At the r2SCAN+rVV10 level, Pb2AlNbO6 (space group Fm-3m) shows a calculated direct band gap of 3.151 eV. According to HISS, Al2GaN3 (space group Cmc2_1, No. 36) has a calculated direct band gap of 5.736 eV. Experimentally, Al2GaN3 (alloy, P63mc) has a band gap of 4.87 eV (film, optical transmittance and reflectance). At the TASK level, Lu2MgSiO6 (space group I4/m, No. 87) shows a calculated direct band gap of 5.537 eV. According to TASK, Ba4PoTe3 (space group Pm-3m, No. 221) (+1.6% biaxial strain in the (001) plane) has a calculated direct band gap of 3.042 eV. At the revPBE0 level, Cd3HgSe2Te2 (space group Cmm2, No. 35) shows a calculated direct band gap of 1.635 eV. According to hybrid DFT (HSE06), BeBaSbH (space group P3m1, No. 156) (on the lattice of SrBeSbH) has a calculated direct band gap of 2.653 eV. According to hybrid DFT (HSE06), tetragonal perovskite TiPbO3 (+3% biaxial strain in the (100) plane, other dimensions held) has a calculated direct band gap of 3.973 eV. At the DFT-LDA level, CaSnI4 (space group C2/m) shows a calculated direct band gap of 2.170 eV.